Task: estimate the PBEsol result for ordered Cd0.5Zn0.5Te (P3m1, trigonal).
Answer: c44 14.54 GPa, ν_H 0.327, longitudinal wave velocity of the polycrystalline aggregate 3.421 km/s, aggregate shear-wave velocity V_S 1.734 km/s and Debye temperature (elastic) 184.2 K

Task: estimate the MACE-MPA-0 (machine-learned potential) result for ZrW2Cr2MoN6 (P312, trigonal).
Answer: c44 79.07 GPa, highest Γ-point phonon frequency of the simulation cell 611.2 cm^-1, ν_H 0.341, longitudinal wave velocity of the polycrystalline aggregate 6.570 km/s, aggregate shear-wave velocity V_S 3.229 km/s and Debye temperature (elastic) 502.0 K

Task: estimate the PET-OMat-S+D3(BJ) (machine-learned potential) result for PbBrI (P-62m, hexagonal).
Answer: c44 20.80 GPa and ν_H 0.385

Q: What does PET-OMAD-S (machine-learned potential) give for Hf3ZrPd2 (P4mm)?
A: The c44 is 74.31 GPa, the ν_H is 0.352, the longitudinal wave velocity of the polycrystalline aggregate is 3.918 km/s, the aggregate shear-wave velocity V_S is 1.870 km/s and the Debye temperature (elastic) is 234.5 K.

Q: What does PBEsol give for chalcopyrite zinc silicon arsenide (I-42d, tetragonal)?
A: The c44 is 57.84 GPa, the ν_H is 0.254, the longitudinal wave velocity of the polycrystalline aggregate is 5.330 km/s, the aggregate shear-wave velocity V_S is 3.059 km/s and the Debye temperature (elastic) is 364.5 K.
Experimentally, it has a Debye temperature of 347 K (calorimetric, specific heat).

Task: estimate the EAM (force field) result for Co5Cu2 (P3m1, trigonal).
Answer: c44 54.53 GPa and ν_H 0.327

Q: What does PET-OMAD-S (machine-learned potential) give for NaGeP (P6_3mc, hexagonal)?
A: The c44 is 18.59 GPa, the ν_H is 0.237, the longitudinal wave velocity of the polycrystalline aggregate is 4.835 km/s, the aggregate shear-wave velocity V_S is 2.838 km/s and the Debye temperature (elastic) is 337.6 K.

Q: What does PET-MAD-S 1.6+D3(BJ) (machine-learned potential) give for In7GaSe8 (R3m)?
A: The c44 is 10.07 GPa and the ν_H is 0.271.